First-principles data

ZrGeO4 in P321 (at 0.5 GPa) was studied in rigid-ion Morse (force field), where its volume equals 24.0 Å³ per atom. In experiments on ZrGeO4 (I41/a) at ambient pressure, the volume is 10.41 Å³/atom (diffraction). Cu3AsSe4 in I-42m ((100) plane strained biaxially by +0.75%) was studied in DFT-PBE, where its volume equals 22.4 Å³ per atom.